Simulation summary

trigonal manganese selenide (MnSe) (P3̄m1, no. 164) by TASK (remark: not the ground state) => net magnetization 2.3 μ_B/atom
cubic Dy1 Mg3 (Fm3̄m, no. 225) by rMS-RPBEl (remark: not the ground state) => net magnetization 1.2 μ_B/atom
cubic Ba1 Cr1 Nb1 O6 Sr1 (F4̄3m, no. 216), spins alternating (111) planes by r²SCAN => net magnetization 0.0 μ_B/atom
cubic Br6 Cs1 K1 Re1 (F4̄3m, no. 216) by GGA-PBEsol (remark: not the ground state) => net magnetization 0.3 μ_B/atom
tetragonal Co2 Ni2 Pt3 (I4mm, no. 107), +1.2% uniaxial strain along [110] by HSE06 => net magnetization 1.0 μ_B/atom
tetragonal Ba2 Fe1 O6 Ru1 (P4/mmm, no. 123), P4/mmm order with 33% unlike pairs by r²SCAN => net magnetization 0.7 μ_B/atom
ZrMnPt2 (P4/mmm), on the lattice of ZrMnRh2 by r²SCAN => net magnetization 0.0 μ_B/atom
orthorhombic Mg1 O5 V2 (Cmcm, no. 63), +2.4% uniaxial strain along [001], other dimensions held by GGA-PBEsol => net magnetization 0.2 μ_B/atom
trigonal Co1 Ni1 Sb4 V2 (P312, no. 149) by GGA-PBEsol (remark: doubtful: it relaxed to a cell whose proportions differ from the given one's by over 8%) => net magnetization 0.1 μ_B/atom
Nb4W2CoAg (R-3m) by GGA-PBEsol => net magnetization 0.1 μ_B/atom
CeCoSi (P4/nmm), +1.5% uniaxial strain along [001], other dimensions held by r2SCAN+rVV10 => net magnetization 0.4 μ_B/atom
ZnCoSe2 (P-4m2) by LDA => net magnetization 0.0 μ_B/atom
orthorhombic Ir1 Mn1 Ni1 V1 (Pmmm, no. 47) by GGA-PBEsol (remark: doubtful) => net magnetization 0.3 μ_B/atom
orthorhombic ordered MnAl₁.₅Ga₁.₅ (C222, no. 21) by LDA => net magnetization 0.4 μ_B/atom
trigonal S2 Se4 V2 W1 (P3m1, no. 156) by N12 => net magnetization 0.1 μ_B/atom
trigonal Ba3 Ca1 Ir2 O8 (P3̄m1, no. 164) by MS-B86bl => net magnetization 0.1 μ_B/atom
cubic Fe1 Si2 Ti1 (Fm3̄m, no. 225), on the lattice of MnFeSi2 by PBEsol+SOC => net magnetization 0.5 μ_B/atom
monoclinic Cr1 Rb1 Se2 (C2/c, no. 15) by HSE06 => net magnetization 0.0 μ_B/atom
RuCu4Ni4 (I4/mmm) by r²SCAN => net magnetization 0.5 μ_B/atom
EuMgAl3 (I-4m2) by HISS => net magnetization 1.4 μ_B/atom
tetragonal Al1 C1 Cu1 Fe2 (P4/mmm, no. 123) by HSE06 => net magnetization 1.0 μ_B/atom
Ba2PtCoSb2 (P-6m2) by HSEsol => net magnetization 0.4 μ_B/atom
tetragonal Ir1 Li4 O4 (I4/m, no. 87) by BEEF-vdW (remark: not the ground state) => net magnetization 0.3 μ_B/atom
orthorhombic Fe1 La1 Sn2 (Cmcm, no. 63) by MS-PBEl => net magnetization 0.6 μ_B/atom
orthorhombic Co7 Fe1 (Fmmm, no. 69) by r²SCAN => net magnetization 1.9 μ_B/atom
MnAl (Pm-3m), +1.6% biaxial strain in the (001) plane by r²SCAN => net magnetization 1.6 μ_B/atom
orthorhombic B2 Co3 Pt1 (Fmm2, no. 42), on the lattice of NiCo3B2 by SOGGA => net magnetization 0.4 μ_B/atom
tetragonal Co1 Ni1 Y2 (P4/mmm, no. 123) by v2-sregTM => net magnetization 0.2 μ_B/atom
cubic molybdenum disulfide (MoS₂) (Pa3̄, no. 205), at 2 GPa by rev-vdW-DF2 => net magnetization 0.4 μ_B/atom
tetragonal Mn1 N1 Pb2 Sb1 (P4/mmm, no. 123), on the lattice of Pb2CaNSb by r²SCAN => net magnetization 1.0 μ_B/atom
tetragonal Au1 Sb2 U1 (P4/nmm, no. 129) by GGA-PBEsol => net magnetization 0.0 μ_B/atom; vs lab value: saturation moment per atom 0.2 μB (1.9 K, spontaneous magnetization)
trigonal ordered VSe₁.₇₅S₀.₂₅ (P3m1, no. 156), spins alternating (0001) planes by r2SCAN+D3(BJ) => net magnetization 0.0 μ_B/atom